First-principles data

With r2SCAN+D3(BJ), we obtain for Hf₂SnS₄Se₂ (space group P3m1) (pressure: 1 GPa) a hole mass (harmonic mean over directions) of 0.343 m_e. Calculations on PbGe2Si5 (space group Pmm2) with SCAN+rVV10 (remark: doubtful: the gap is so narrow that the bands may be crossed or inverted) yield a calculated smallest direct gap of 0.363 eV. With mBJ, we obtain for Au₂GeSe₃ (space group Cmc2₁) (under biaxial strain of -0.75% in the (100) plane) a calculated smallest direct gap of 1.444 eV. Calculations on MAX-phase Zr₂InN (-1% uniaxial strain parallel to [0001]) with DFT-HSE06 yield a calculated band gap of 0.0 eV. Calculations on La2ScLuO6 (space group Pm) with DFT-HSE06 yield a calculated band gap of 4.9 eV. Calculations on Zn₈SSe₂Te₅ (space group Pmm2) with DFT-r2SCAN yield a hole mass (harmonic mean over directions) of 0.295 m_e. With DFT-HSE06, we obtain for TiSiC₂ (space group P6₃mc) a calculated smallest direct gap of 1.886 eV. Calculations on polar orthorhombic zirconium dioxide (under biaxial strain of -1.5% in the (010) plane) with DFT-HSE06 yield a volume of 11 Å³ per atom. In experiments on unstrained ZrO2 (Pca21), the volume is 11.28 Å³/atom (diffraction). With DFT-PBEsol, we obtain for Cd₂MgSSe₂ (space group P-3m1) (remark: without LO-TO splitting) a highest zone-center phonon frequency of 284 cm⁻¹. With optB88-vdW, we obtain for Ca2SnGeO6 (space group I4/m) a volume of 12 Å³ per atom. Calculations on Li2MgI4 (space group Cmmm) with PET-OMAD-S+D3(BJ) (machine-learned potential) yield a bulk modulus of 23 GPa. Calculations on La3Pt2N3P2 (space group I4/mmm) with DFT-HSE06 yield a formation energy of -1.2 eV per atom.